tetragonal Sn2Ni2La (I4/mmm) by SCAN -> N(E) within ~0.2 eV of EF 0.759 states/eV per atom
trigonal ordered In0.25Ga0.75S (P3m1) by DFT-LDA -> harmonic mean of the directional hole effective masses 0.325 m_e
rhombohedral ordered Sc0.75Al0.25N (R-3m) by PET-MAD-S 1.6 (machine-learned potential) -> C44 157.7 GPa, Poisson's ratio (Hill) 0.193, polycrystalline longitudinal sound velocity 9.984 km/s, vt (polycrystal) 6.156 km/s, θD^el 923.2 K
SnTiN2 (R-3m) by DFT (PBEsol) -> cell volume per atom 12.0 Å3/atom
orthorhombic AuNaClI (Pmm2) by HSE06@PBE -> calculated lowest direct bandgap 2.231 eV
SnSiC2 (P3m1), -3% uniaxial strain along [1-100] by DFT (PBEsol) -> cell volume per atom 12.8 Å3/atom
rhombohedral CoMnV2P2 (R3m) by MACE-MPA-0 (machine-learned potential) (remark: without LO-TO splitting) -> ω_max(Γ) 342 1/cm
tetragonal ordered Hf0.25Zr0.5Ti0.25O2 (P-42m), pressure: 7.5 GPa by PET-OMAD-S (machine-learned potential) -> cell volume per atom 10.3 Å3/atom
orthorhombic Hf2Mg3O7 (Cmc2_1) by r2SCAN meta-GGA (remark: doubtful: it includes the strain energy of another functional's geometry) -> ΔEf -3.38 eV per atom
MnBiSbTe4, sheet by HSE06 hybrid DFT -> electron affinity 3.90 eV
orthorhombic ordered In0.2Ga0.2Al0.6P (Imm2), (010) biaxial strain, ε = +1.2% by GFN1-xTB (tight binding) -> cell volume per atom 22.9 Å3/atom
rock-salt magnesia, +2% [111] uniaxial strain by WC -> me* 0.34 m_e
monoclinic SnPb7Pt2 (Cm) by DFT (PBE) (remark: doubtful: it includes the strain energy of another functional's geometry) -> ΔEf -0.13 eV per atom
orthorhombic SnTiBa2O6 (Amm2) by LDA+U -> calculated lowest direct bandgap 2.223 eV
Pt3TeSSe4, isolated sheet, uniaxially strained by +1.6% along a shortest lattice vector, transverse dimensions unchanged by HSE06@PBE (remark: doubtful) -> valence band maximum below the vacuum level 6.16 eV
orthorhombic MgPbSSe (Pmm2) by DFT (PBE) -> mass density 5.357 g/cm³, average nearest-neighbour interatomic distance 2.671 Å, lattice parameter along the a axis 4.229 Å, unit-cell edge length b 5.652 Å, cell length c 4.442 Å, mean distance d_avg of the 2 nearest atoms from the Mg site 2.471 Å
h-boron nitride (P6_3/mmc), (0001) biaxial strain, ε∥ = +3%, ε⊥ = 0 by vdW-DF -> calculated lowest direct bandgap 3.378 eV; vs expt.: BN (hexagonal (layered), P63/mmc): smallest direct gap 6.42 eV (film, 300 K, photocurrent excitation spectroscopy)
trigonal Ge5Si (P-3m1), (0001) biaxial strain, ε = -3% by DFT (PBEsol) (remark: without LO-TO splitting) -> ω_max(Γ) 410 1/cm
orthorhombic ZnSn3O4 (Pmm2), (001) biaxial strain, ε = -1.5% by PBE+D3(BJ) -> static εr 15.9
tetragonal NiPt2Co2Fe5 (P4/mmm), -1% [110] uniaxial strain by r2SCAN meta-GGA -> N(E) within ~0.2 eV of EF 0.599 states/eV per atom, spin polarization around the Fermi energy -56.59 %, highest spin magnetic moment among all atomic sites 3.068 μB
monoclinic NbV2CN2 (Pm) by DFT (PBE) -> cell volume per atom 10.4 Å3/atom
tetragonal copper(II) oxide (CuO) (P4_2/mmc) by DFT-LDA -> N(E) within ~0.2 eV of EF 0.544 states/eV per atom, Fermi-surface average of vF 3.035 10⁵ m/s
hexagonal ordered MoS0.5Se1.5 (P-6m2) by DFT-LDA (remark: doubtful: it includes the strain energy of another functional's geometry) -> ΔEf -0.82 eV per atom
hexagonal WSTe (P-6m2) by r2SCAN meta-GGA (remark: doubtful: the gap is so narrow that the bands may be crossed or inverted) -> calculated lowest direct bandgap 0.235 eV
tetragonal yttrium tantalate (YTaO4) (P-4m2), pressure: 8 GPa by PBE0@PBE -> calculated band gap Eg 5.05 eV; vs expt.: YTaO4 (phase not stated) at ambient pressure: optical gap 5.2 eV (luminescence excitation spectrum)
cubic CsPbBr3 (Pm-3m) by GW (G0W0 from PBE) -> calculated lowest direct bandgap 2.577 eV
GeBi2Te4, isolated sheet, strained +3% along both in-plane axes by r2SCAN meta-GGA (remark: without LO-TO splitting) -> ω_max(Γ) 143 1/cm
trigonal ZrPCl (P3m1), (0001) biaxial strain, ε = -0.8% by GW (G0W0 from PBE) -> calculated band gap Eg 2.28 eV
tetragonal Hf3Ge2 (P4/mbm) by WC -> calculated band gap Eg 0.00 eV; vs expt.: band gap 0 eV (metallic, no gap)
tetragonal ordered ZnS0.5Se0.5 (P-4m2), -1.2% [001] uniaxial strain by PBEsol+U -> strain-induced change in total energy 0.636 meV/atom, longitudinal stress in uniaxial tension (+) or compression (−) -0.533 GPa
InP3O9 (Cc) by DFT (PBE) -> cell volume per atom 13.8 Å3/atom; vs expt.: volume 13.12 Å³/atom (diffraction)
SnGe4Se5 (R3m) by DFT (PBEsol) -> mass density 5.880 g/cm³, average nearest-neighbour interatomic distance 2.716 Å, lattice parameter along the a axis 3.970 Å, cell length c 49.91 Å, d_avg (Se site to first-shell neighbours) 2.810 Å